DFT results

At the PET-OMat-S (machine-learned potential) level, Al1 C3 Cr2 Ta2 [P6_3/mmc] ((0001) in-plane biaxial strain of -1%) shows a mean atomic volume of 11.4 A^3/atom.
At the r2SCAN+D3(BJ) level, TiSnS2Se2 [P-3m1] shows a mean atomic volume of 22.6 A^3/atom.
At the HSE06+D3(BJ) level, P1 Si1 Te2 Ti2 [P-4m2] shows a mean atomic volume of 18.3 A^3/atom.
At the DFT-HSE06 level, Ba1 Ca1 O6 Ti2 [Pmm2] ((100) in-plane biaxial strain of +1.2%) shows a mean atomic volume of 12.4 A^3/atom.
At the DFT-HSE06 level, CaI2 (calcium diiodide) [Pnma] shows a mean atomic volume of 43.5 A^3/atom.
At the rev-vdW-DF2 level, Cd1 I6 Mg2 [C2/m] (at 2 gigapascals) shows a mean atomic volume of 32.1 A^3/atom.
At the rev-vdW-DF2 level, Bi2 In2 Sb2 Te9 [C2/m] shows a mean atomic volume of 32.8 A^3/atom.
According to DFT-PBEsol, Ba1 Ca2 N4 Sr1 Zn2 [Amm2] has a mean atomic volume of 18.2 A^3/atom.
According to DFT-HSE06, ordered Sc2Te0.75Se2.25 [C2] ((010) in-plane biaxial strain of +4.5%) has a mean atomic volume of 27.3 A^3/atom.
At the DFT-PBEsol level, Mg3MnO4 [Pmmm] shows a mean atomic volume of 9.7 A^3/atom.
According to DFT-r2SCAN, Cu4 Ge1 Hg2 S4 Se4 Si1 [P1] (at 2 gigapascals) has a mean atomic volume of 20.6 A^3/atom.
At the EAM (force field) level, FePt2Ni8 [C2/m] shows a mean atomic volume of 11.3 A^3/atom.
At the HSE06+D3(BJ) level, ordered Ta0.5Nb0.5S2 [P-3m1] ((0001) in-plane biaxial strain of +1%) shows a mean atomic volume of 18.2 A^3/atom.
At the PET-OMat-S (machine-learned potential) level, Al5 Ba1 Pd2 [Immm] shows a mean atomic volume of 20.2 A^3/atom.
As measured, unstrained ZnO (P63mc) has a volume of 11.90 Å³/atom (293 K, diffraction). At the PET-OMAD-S (machine-learned potential) level, ZnO (zinc monoxide) [P3m1] ((0001) in-plane biaxial strain of +1.2%) shows a mean atomic volume of 12.0 A^3/atom.
According to DFT-PBEsol, LaTeO [Cmce] (+1% biaxial strain in the (001) plane) has a mean atomic volume of 23.2 A^3/atom.